[DFT (r2SCAN)] orthorhombic Sc4AlN5 [Immm, orthorhombic]: calculated smallest valence-to-conduction band gap at the same k-point = 1.180 eV
[PBE+D3(BJ)] monoclinic Cd3Ga2SnO8 [Cm, monoclinic]: calculated smallest valence-to-conduction band gap at the same k-point = 0.375 eV
[HSE06@PBE] cubic SnSi3C4 [P-43m, cubic], -1.6% uniaxial deformation along [111]: calculated smallest valence-to-conduction band gap at the same k-point = 2.465 eV
[HSE06@PBE] In4Ga3AlN8 [P-4], +3% biaxial strain in the (001) plane: calculated smallest valence-to-conduction band gap at the same k-point = 1.522 eV
[GW (G0W0@PBE)] SrTiO3 [P4mm]: calculated smallest valence-to-conduction band gap at the same k-point = 3.794 eV; vs measured: SrTiO3 (cubic perovskite, Pm-3m): smallest direct gap = 3.77 eV (single crystal, 300 K, spectroscopic ellipsometry)
[HSE06@PBE] SnSi4C5 [P3m1]: calculated smallest valence-to-conduction band gap at the same k-point = 3.513 eV
[DFT-PBE] orthorhombic Pb2ZrTiO6 [Pmm2, orthorhombic], -1.5% uniaxial deformation along [100]: calculated smallest valence-to-conduction band gap at the same k-point = 2.251 eV
[rSCAN] hexagonal WMo3S8 [P-6m2, hexagonal]: calculated smallest valence-to-conduction band gap at the same k-point = 1.724 eV
[PBE+D3(BJ)] orthorhombic MgZnO2 [Pmmn, orthorhombic], -1% isotropic strain within the (010) plane: calculated smallest valence-to-conduction band gap at the same k-point = 3.000 eV; vs measured: MgZnO2 (alloy, P63mc): band gap = 4.5 eV (film)
[HSE06@PBE] LaNbO4 [I41/a]: calculated smallest valence-to-conduction band gap at the same k-point = 6.242 eV; vs measured: LaNbO4 (monoclinic fergusonite, C2/c): band gap = 4.35 eV (powder, UV-vis diffuse reflectance)
[PBE0@PBE] rhombohedral Cd2PI [R3m, rhombohedral], +1.5% isotropic strain within the (0001) plane: calculated smallest valence-to-conduction band gap at the same k-point = 1.482 eV
[PBE0@PBE] orthorhombic HfSiO4 [Cmmm, orthorhombic]: calculated smallest valence-to-conduction band gap at the same k-point = 4.542 eV
[HSE06@PBE] WMoS4 [Pm]: calculated smallest valence-to-conduction band gap at the same k-point = 2.126 eV; vs measured: Mo0.5W0.5S2 (alloy, 2H, P63/mmc): smallest direct gap = 1.94 eV (80 K, reflectance spectroscopy)
[DFT (LDA)] tetragonal Pb2HfTiO6 [P4/mmm, tetragonal], at 2.5 gigapascals: calculated smallest valence-to-conduction band gap at the same k-point = 1.521 eV
[PBE0] rhombohedral In3GaAlAs5 [R3m, rhombohedral]: calculated smallest valence-to-conduction band gap at the same k-point = 1.220 eV
[SCAN] Sr2TiSnO6 [P4/mmm], +1% uniaxial strain along [100], other dimensions held: calculated smallest valence-to-conduction band gap at the same k-point = 3.380 eV
[GW (G0W0@PBE)] orthorhombic Al2PAs [Pmn21, orthorhombic], -0.8% isotropic strain within the (001) plane: calculated smallest valence-to-conduction band gap at the same k-point = 2.442 eV
[GW (G0W0@PBE)] 1T-SnSe2, +1.5% uniaxial deformation along [11-20]: calculated smallest valence-to-conduction band gap at the same k-point = 1.143 eV; vs measured: unstrained SnSe2 (CdI2 type, P-3m1): smallest direct gap = 1.62 eV (single crystal, 300 K, forbidden direct transitions, optical absorption edge)
[GFN1-xTB (tight binding)] cubic Si3C5 [P-43m, cubic], -2.25% isotropic strain within the (001) plane: calculated smallest valence-to-conduction band gap at the same k-point = 1.808 eV
[rev-vdW-DF2] PbSnSSe [P-6m2], at 1 GPa (remark: doubtful: the gap is so narrow that the bands may be crossed or inverted): calculated smallest valence-to-conduction band gap at the same k-point = 0.466 eV
[DFT-PBE] monoclinic Pb2TeSeO6 [Pm, monoclinic], -1% uniaxial deformation along [010]: calculated smallest valence-to-conduction band gap at the same k-point = 2.674 eV
[HSEsol] ScTeCl, freestanding sheet, isotropic in-plane strain of +1%: calculated smallest valence-to-conduction band gap at the same k-point = 2.389 eV
[GW (G0W0@PBE)] tetragonal BaSrTiO4 [I4mm, tetragonal]: calculated smallest valence-to-conduction band gap at the same k-point = 3.806 eV
[DFT-PBEsol] Ga2PAs [P3m1]: calculated smallest valence-to-conduction band gap at the same k-point = 0.942 eV; vs measured: GaP0.5As0.5 (alloy, F-43m): smallest direct gap = 2.04 eV (polycrystal, 1e+17 carriers per cm³, 300 K, electroreflectance)